| crystal | functional | volume [Å³/atom] | experiment |
|---|---|---|---|
| minium (trilead tetraoxide) | PET-OMAD-S (machine-learned potential) | 18.7 | volume 18.20 Å³/atom (293 K, diffraction) |